Computed values

[PBE] ordered Ga0.5Al1.5O3 (Cm, #8): lattice constant a = 12.06 Å, lattice constant b = 2.969 Å, lattice constant c = 5.735 Å, density = 4.113 g/cm³, mean distance to the nearest neighbour = 1.834 Å, β of the conventional cell = 104.1 °
[PBEsol] ordered TiPtGe0.5Si0.5 (Pmn21, #31), Al at the Si position (Al_Si), 1 in every 4 substituted: density of states within about 0.4 eV of the Fermi level = 0.524 states/eV per atom
[EAM (force field)] L12 Ni3Fe, (111)-oriented surface, 4.1 Å thick film: surface energy = 1.74 J/m²
[RPBE] zinc-blende ZnS (F-43m), (110) surface, 3.8 Å film: electron affinity = 2.92 eV; vs experiment: electron affinity 3.8 eV ((110) face, photoemission ionisation energy minus band gap)
[MS2] ordered Mg0.25Cd0.25Zn0.5O (Pm, #6) (remark: doubtful: it includes the strain energy of another functional's geometry): formation energy = -1.56 eV per atom
[HSE06@PBE] GaAlO3 (R-3), (0001) surface, 8.9 Å film: electron affinity = 2.65 eV
[PBE] Na2Pt (Cmcm, #63), Co at the Pt position (Co_Pt), +1.5% biaxial strain in the (10-10) plane, 1/8 doping (remark: doubtful: the moment doesn't fit the electron count, so bands are partly filled on this k-mesh): calculated gap between filled and empty levels = 0.000 eV
[PBEsol] double perovskite Cs2AgInF6 (Fm-3m), (110) surface, 6.4 Å film: calculated smallest direct gap = 2.513 eV
[HSE06] Pb3SnI8, sheet: electron affinity = 3.56 eV
[PBE] PtCoOSe (R3m): mean Fermi velocity = 3.085 10⁵ m/s
[MS2] HP3-SiS2, (110)-oriented surface, 14.0 Å thick film (remark: doubtful: it includes the strain energy of another functional's geometry): surface energy = 0.68 J/m²
[LDA] hexagonal WSi2 (P6222, #180), (11-20)-oriented surface, 7.6 Å thick film: work function = 4.84 eV; vs experiment: WSi2 (I4/mmm): work function 4.7 eV (approximate mid-value of reported values)
[MEAM (force field)] CoCu (P-6m2, #187) (remark: without LO-TO splitting): highest zone-center phonon = 230 cm⁻¹
[PET-OMAD-S+D3(BJ) (machine-learned potential)] K3TaO8 (I-42m), Rb substituting for K (8-fold site), 1 in 6: substitution energy = 0.09 eV
[PBE] Mg2CdZnO4 (P3m1) (remark: without LO-TO splitting): highest zone-center phonon = 595 cm⁻¹
[PBE+D3(BJ)] TiSn3Si4S16 (I-4m2, #119): volume = 22.6 Å³ per atom